First-principles data

Formula & Space group & System & experiment & Method & Remark & Result \\
\hline
PoBiBr & P3m1 & +3% uniaxial strain along [11-20], other dimensions held & - & r2SCAN+rVV10 & - & optical absorption threshold at 10 per micron 1.834 eV; reflectance (589 nm) 41.77 %; n at 589 nm 4.496; imaginary refractive index (589 nm) 0.824; n at 193 nm 0.653; imaginary refractive index (193 nm) 1.230 \\
NbV7C8 & P3m1 & - & - & PET-OMat-S (machine-learned potential) & - & cell volume per atom 10.4 Å³ per atom \\
VC & P6$_3$/mmc & started as NiAs type & VC (Fm-3m): formation enthalpy -100.9 kJ/mol (298 K) & PET-MAD-S 1.6 (machine-learned potential) & - & formation energy per atom -0.39 eV per atom \\
InAl5P2As4 & P3m1 & -1.5% biaxial strain in the (0001) plane, other dimensions held & - & DD-PBE0 & - & optical absorption threshold at 10 per micron 3.238 eV; reflectance (589 nm) 27.37 %; n at 589 nm 3.194; imaginary refractive index (589 nm) 0.033; n at 193 nm 1.727; imaginary refractive index (193 nm) 2.918 \\
Ga3Al3Sb2PAs3 & Cm & -3% uniaxial strain along [100] & - & GW (G0W0 from r2SCAN) & - & theoretical energy band gap 1.24 eV \\
FeCo$_{10}$Ni & Pmm2 & - & - & r²SCAN & doubtful: it includes the strain energy of another functional's geometry & formation energy per atom 0.01 eV per atom \\
Na$_5$InF$_8$ & R$\bar{3}$m & started as R-3m & - & HSE06 & - & formation energy per atom -2.80 eV per atom \\
Cd$_3$Hg$_2$Se$_3$Te$_2$ & R3m & at 4 GPa & - & HSE06 & - & density of electronic states g(E) within roughly 0.2 eV on either side of the Fermi level 0.193 states/eV per atom \\
Y$_4$AuAl$_3$ & Pmm2 & - & - & r²SCAN & - & cell volume per atom 24.6 Å³ per atom \\
C2H10BN & P21/c & - & - & r2SCAN+D3(BJ) & - & cell volume per atom 8.1 Å³ per atom \\
CrIrTe & Cmcm & - & - & rVV10 & - & cell volume per atom 20.9 Å³ per atom \\
Sc$_2$RePt$_3$Si$_4$ & P$\bar{4}$m2 & - & - & MACE-MPA-0 (machine-learned potential) & - & Voigt–Reuss–Hill shear modulus 40.71 GPa; isotropic Young's modulus in the Voigt–Reuss–Hill (VRH) scheme 113.2 GPa; single-crystal elastic constant C11 215.9 GPa; single-crystal elastic constant C12 138.1 GPa; single-crystal elastic constant C13 156.7 GPa; single-crystal elastic constant C33 217.6 GPa \\
NiRu$_4$ & I4/mmm & - & - & PET-OMat-S (machine-learned potential) & - & single-crystal elastic constant C44 175.8 GPa; VRH Poisson's ratio 0.270; longitudinal sound velocity v$_l$ (polycrystalline) 6.176 km s⁻¹; polycrystalline shear wave velocity 3.466 km s⁻¹; Debye temperature (elastic) 484.6 K \\
C14H14N4O4 & P-1 & +3% biaxial strain in the (001) plane & - & r2SCAN+rVV10 & - & theoretical min. direct gap 1.880 eV \\
TiW$_2$Al$_5$ & P4/mmm & +1% uniaxial strain along [110] & - & HSE06 & - & density of electronic states g(E) within roughly 0.2 eV on either side of the Fermi level 0.337 states/eV per atom \\
HfN & P$\bar{6}$2m & - & HfN (Fm-3m): band gap 0 eV (a metal, no gap) & PBEsol & - & theoretical energy band gap 0.00 eV \\
Mn$_2$PtPdNi$_2$ & P4/mmm & at 6 GPa & - & PBEsol & - & length of lattice vector a 2.746 Å; c 9.971 Å; density 11.68 g/cm³; average nearest-neighbor distance ⟨d$_{NN}$⟩ 2.498 Å; smallest first-neighbour distance of palladium 2.642 Å; first-shell Pd bond distance (max.) 2.746 Å \\
Pt$_2$Au$_3$ & R$\bar{3}$m & at 2 GPa & - & PET-MAD-S 1.6 (machine-learned potential) & - & cell volume per atom 16.4 Å³ per atom \\
Mg$_4$SSe$_3$ & Amm2 & - & - & mTASK & - & theoretical min. direct gap 5.622 eV \\
PbCd$_2$ZnSe$_4$ & Pm & Pm order with 62% unlike pairs & - & PET-OMat-S (machine-learned potential) & - & cell volume per atom 30.1 Å³ per atom \\
BaCa3O4 & Cmmm & at 4.5 GPa & - & HSE12s & - & theoretical min. direct gap 4.517 eV \\
Ag5Cu & P4/mmm & - & - & r²SCAN & - & cell volume per atom 16.3 Å³ per atom \\
HgBr2 & Cmc21 & at 4.5 GPa & HgBr2 (Cmc21): a = 4.628, b = 6.802, c = 12.476 Å (on the paper's own axes); HgBr2 (rhombic, Cmc21) at ambient pressure: density 6.05 g/cm³ & r2SCAN+D3(BJ) & - & length of lattice vector a 3.924 Å; c 11.70 Å; density 7.671 g/cm³; average nearest-neighbor distance ⟨d$_{NN}$⟩ 2.777 Å; smallest first-neighbour distance of bromine 2.776 Å; first-shell Br bond distance (max.) 2.779 Å \\
orthorhombic NiSi & Pnma & +1.8% shear strain between [001] and [100] & - & r²SCAN & - & average nearest-neighbor distance ⟨d$_{NN}$⟩ 2.264 Å; smallest first-neighbour distance of nickel 2.249 Å; first-shell Ni bond distance (max.) 2.699 Å \\